{"compound": "NiPdGeSi", "space_group": "Pm, No. 6", "system": "1 + 1 superlattice", "method": "PET-OMat-S (machine-learned potential)", "incompressibility [GPa]": 138}
{"compound": "HgGeSe₂", "system": "two-dimensional (2D) nanosheet", "method": "DFT (r2SCAN)", "remark": "doubtful: it includes the strain energy of another functional's geometry", "enthalpy of formation [eV per atom]": -0.03}
{"compound": "cubic perovskite CsHgF₃", "method": "HSE06@PBE", "calculated band gap Eg [eV]": 2.58}
{"compound": "CuAl₂S₄", "system": "two-dimensional (2D) nanosheet", "method": "DFT-LDA", "calculated band gap Eg [eV]": 0.00}
{"compound": "GeBi₂SeTe₃", "system": "two-dimensional (2D) nanosheet, two layers, parallel, Se over Te", "method": "r²SCAN+rVV10", "remark": "doubtful: it includes the strain energy of another functional's geometry", "interlayer binding energy of the bilayer [J m⁻²]": 0.147}
{"compound": "GaS", "system": "two-dimensional (2D) nanosheet, two layers, turned 180°, S over Ga", "method": "r²SCAN+D3(BJ)", "length of lattice vector a [Å]": 3.575, "average distance from each atom to its closest neighbor [Å]": 2.327, "thickness between the outermost atoms [Å]": 12.38, "spacing d between monolayer centers in the bilayer [Å]": 7.797}
{"compound": "Sc₂TaNbO₈", "space_group": "Cmmm, No. 65", "system": "2 + 2 superlattice", "method": "DFT (PBE)", "atomic volume [Å³ per atom]": 12.1}
{"compound": "CdAs₂", "space_group": "I4₁22, No. 98", "method": "PET-OMAD-S (machine-learned potential)", "enthalpy of formation [eV per atom]": -0.04, "observed": "formation enthalpy = -23.4 kJ/mol (emf of a molten-salt cell)"}
{"compound": "SnGe3S2Te2", "space_group": "Pm", "method": "DFT-LDA", "hole effective mass mh* harmonically averaged over directions [m0]": 0.398}
{"compound": "SrCaScReO₆", "space_group": "R3̄m, No. 166", "system": "2 + 2 superlattice", "method": "DFT (r2SCAN)", "DOS near EF (about ±0.4 eV) [states/eV per atom]": 0.411}
{"compound": "InTe", "system": "two-dimensional (2D) nanosheet, two layers, parallel, Te over a hollow", "method": "DFT (r2SCAN)", "VBM depth below vacuum [eV]": 5.26}
{"compound": "Li₂CuHgSb₂", "space_group": "P3m1, No. 156", "system": "1 + 1 superlattice", "method": "PBE+D3(BJ)", "DOS near EF (about ±0.4 eV) [states/eV per atom]": 0.280, "Voigt–Reuss–Hill shear modulus [GPa]": 16.61, "E_VRH [GPa]": 45.30, "highest Γ-point phonon frequency of the simulation cell [cm⁻¹]": 277.5}